Simulation summary

β1-Cu3Al (space group Fm-3m) by r2SCAN+D3(BJ) → V/N 11.8 Å³ per atom
monoclinic Rh₁₀ScZr (space group C2/m), -2.25% strain applied along the [100] axis by optPBE-vdW → V/N 15.0 Å³ per atom
trigonal F₆PbW (space group P312) by PET-MAD-S 1.6 (machine-learned potential) → V/N 17.0 Å³ per atom
wolframite-type MgMoO₄ by DFT (PBEsol) → V/N 10.9 Å³ per atom; vs expt.: MgMoO4 (C2/m): volume 13.23 Å³/atom (293 K, diffraction)
monoclinic HfPtZn (space group P2₁/m) by r2SCAN meta-GGA → V/N 17.0 Å³ per atom
trigonal CsHNaP (space group P3m1) by SG4 → V/N 26.4 Å³ per atom
tetragonal GaN (space group P4₂/mnm), under an applied pressure of 12 GPa by Tersoff (force field) → V/N 11.5 Å³ per atom; vs expt.: GaN (P63mc) at ambient pressure: volume 11.52 Å³/atom (diffraction)
K2HfI6 (space group R-3) by HSE06+D3 → V/N 42.6 Å³ per atom
In4PAsSb2 (space group R3m), at 1 GPa by r2SCAN+rVV10+SOC → V/N 30.1 Å³ per atom
rhombohedral AlGaN₂ (space group R3m), under biaxial strain of +1% in the (10-10) plane by r2SCAN meta-GGA → V/N 11.1 Å³ per atom
cubic F₃V (space group Pm-3m) by optB88-vdW → V/N 14.3 Å³ per atom; vs expt.: F3V (R-3c): volume 12.95 Å³/atom (diffraction)
monoclinic AlO₄P (space group P2₁), under biaxial strain of -1.2% in the (001) plane by r2SCAN meta-GGA → V/N 15.0 Å³ per atom; vs expt.: unstrained AlO4P (P3221): volume 12.88 Å³/atom (298 K, diffraction)
tetragonal Na₂O₄RbSb (space group I-42m), under biaxial strain of +1% in the (001) plane by r2SCAN meta-GGA → V/N 17.1 Å³ per atom
monoclinic Ca₄LaSe₆Y (space group C2/m) by HSE06 hybrid DFT → V/N 25.9 Å³ per atom
monoclinic BeMg₂O₃ (space group Cc) by r2SCAN meta-GGA → V/N 9.9 Å³ per atom
TiRuTe (space group F-43m) by WC → V/N 19.1 Å³ per atom